Q: What does CAM-B3LYP give for CdAlSbSe in #160?
A: The calculated smallest direct gap is 3.669 eV, the shear modulus (Hill average) is 28.44 GPa, the Young's modulus (Hill average) is 72.75 GPa, the elastic constant C11 is 96.79 GPa, the elastic constant C12 is 34.19 GPa and the elastic constant C13 is 30.44 GPa.

Q: What does HSE06 hybrid DFT give for CuAu-type InGaP₂ (uniaxially strained by +1% along [001])?
A: The calculated smallest direct gap is 1.765 eV.
Measurements on unstrained InGaP2 (alloy, F-43m) find a band gap of 1.9 eV (295 K).